{"compound": "Lu₄ZrSn₃O₁₄", "space_group": "R3̄m", "system": "lattice parameters set to Lu₄Sn₃GeO₁₄ values", "method": "HSE06", "computed lowest direct bandgap [eV]": 5.022}
{"compound": "Ga₃Se₂S", "space_group": "P3m1", "system": "under 2 GPa pressure", "method": "PBE0-1/3", "computed lowest direct bandgap [eV]": 3.111}
{"compound": "BaSeI", "space_group": "Immm", "system": "lattice parameters set to BaSeBr values", "method": "rev-vdW-DF2", "computed lowest direct bandgap [eV]": 1.827}
{"compound": "21H-silicon carbide", "method": "PBEsol+D3(BJ)", "computed lowest direct bandgap [eV]": 2.607, "experiment": "SiC (3C, F-43m): smallest direct gap = 5.8 eV (X5v-X1c critical point transition, assigned with band calculation, reflectivity)"}
{"compound": "BaHTeI", "space_group": "P63mc", "method": "DD-PBE0", "computed lowest direct bandgap [eV]": 4.107}
{"compound": "chalcopyrite zinc tin arsenide", "space_group": "I4̄2d", "system": "+0.75% isotropic strain within the (001) plane", "method": "HSE06", "computed lowest direct bandgap [eV]": 0.617, "strain energy [meV per atom]": 0.766, "mean in-plane stress (negative in compression) [GPa]": 0.681, "experiment": "unstrained ZnSnAs2 (chalcopyrite, I-42d): band gap = 0.73 eV (300 K)"}
{"compound": "C₂₂H₁₀Cl₄N₂", "space_group": "P1̄", "method": "sX-LDA", "computed lowest direct bandgap [eV]": 1.692}
{"compound": "ZnSc₄As₄S", "space_group": "R3m", "system": "under uniaxial strain of -1.5% in the [112̄0] direction, other dimensions fixed", "method": "HSE06", "computed lowest direct bandgap [eV]": 1.897}
{"compound": "CdMg5S6", "space_group": "P3m1", "method": "HSEsol", "computed lowest direct bandgap [eV]": 3.323}
{"compound": "beta-lithium phosphate", "system": "-1% uniaxial strain parallel to [100]", "method": "HSE06", "computed lowest direct bandgap [eV]": 7.958, "experiment": "unstrained Li3PO4 (γ, Pnma): band gap = 8.0 eV (single crystal)"}
{"compound": "KAuCdS₂", "space_group": "P2/c", "system": "-0.5% uniaxial strain parallel to [100]", "method": "r2SCANh", "computed lowest direct bandgap [eV]": 3.403}
{"compound": "CsSrBi", "space_group": "P4/nmm", "system": "under 1 GPa pressure", "method": "PBEsol+D3(BJ)", "computed lowest direct bandgap [eV]": 0.997}
{"compound": "MgPb₃Se₂Te₂", "space_group": "Cmm2", "method": "PBEsol+U", "computed lowest direct bandgap [eV]": 0.607}
{"compound": "2H-ScCuO₂", "space_group": "P6₃/mmc", "system": "shear strain of +4.5% between the [112̄0] and [11̄00] directions", "method": "HSE06", "computed lowest direct bandgap [eV]": 3.786, "strain energy [meV per atom]": 6.328, "stress in shear [GPa]": 3.485, "experiment": "unstrained ScCuO2 (3-layer polytype, R-3m): optical gap = 3.88 eV (powder, UV-vis absorption spectra)"}
{"compound": "lead sesquioxide (Pb₂O₃)", "space_group": "P2₁/c", "method": "HSE06", "computed lowest direct bandgap [eV]": 2.282}
{"compound": "Sr₂NbN₃", "space_group": "C2/c", "system": "+2% biaxial strain in (001), no Poisson relaxation", "method": "HSE06", "computed lowest direct bandgap [eV]": 3.458, "strain energy [meV per atom]": 7.017, "mean in-plane stress (negative in compression) [GPa]": 3.275}